In3P2As [Imm2, #44] was studied in PBE+D3, where its volume equals 27.0 Å³/atom.

TlAlSSe [R3m, #160] ((0001) in-plane biaxial strain of +0.75%) was studied in DFT (PBEsol), where its volume equals 22.0 Å³/atom.

Within PET-MAD-S 1.6 (machine-learned potential), PbSrSn2Se6 [Imm2] is found to have a volume of 28.3 Å³/atom.

Within MACE-MPA-0 (machine-learned potential), ZrTi3Si3Ge [Pm] (-2.4% biaxial strain in the (001) plane) is found to have a volume of 15.5 Å³/atom.

Within DFT (PBE), the ruthenium palladium nickel germanide RuPdNi2Ge4 [Pm, #6] ((001) in-plane biaxial strain of -2.25%) is found to have a volume of 14.7 Å³/atom.

Within PET-OMat-S (machine-learned potential), the potassium gold sulfide K4Au6S5 [P31m, #157] is found to have a volume of 30.4 Å³/atom. Measurements on K4Au6S5 (P-62c) find a volume of 26.39 Å³/atom (diffraction).

Within DFT (PBE), the hafnium zirconium oxide Hf3ZrO8 [I-42m, #121] is found to have a volume of 11.4 Å³/atom.

Within MACE-MPA-0+D3(BJ) (machine-learned potential), the tantalum oxide Ta2O5 [Cmmm, #65] ((001) in-plane biaxial strain of -1.6%) is found to have a volume of 13.6 Å³/atom. In the lab, unstrained Ta2O5 (Pmmm) shows a volume of 12.73 Å³/atom (diffraction).

Within DFT (PBE), Pt (6 GPa) is found to have a volume of 15.3 Å³/atom. In experiments on Pt (Fm-3m) at ambient pressure, the volume is 15.09 Å³/atom (diffraction).

Within DFT (PBEsol), rhombohedral YOF is found to have a volume of 12.9 Å³/atom. Measurements on it find a volume of 13.10 Å³/atom (diffraction).

CaZrPd4Bi2 intermetallic [R-3m, #166] ((0001) in-plane biaxial strain of +1.5%) was studied in PET-MAD-S 1.6 (machine-learned potential), where its volume equals 20.9 Å³/atom.

Within DFT (PBEsol), TiNbGe2Si2 [F222, #22] is found to have a volume of 14.9 Å³/atom.

the molybdenum ruthenium nitride MoRuN2 [P3m1, #156] (10 GPa) was studied in DFT (r2SCAN), where its volume equals 9.8 Å³/atom.

Within MACE-MPA-0 (machine-learned potential), the copper aluminum boride CuAl2B6 [C2/m, #12] is found to have a volume of 8.3 Å³/atom.

GdMoO4F [P2_1/c, #14] was studied in PBE+U, where its volume equals 14.9 Å³/atom.

the barium aluminum tantalum oxide Ba2AlTaO6 [Fm-3m, #225] was studied in DFT (PBEsol), where its volume equals 12.5 Å³/atom.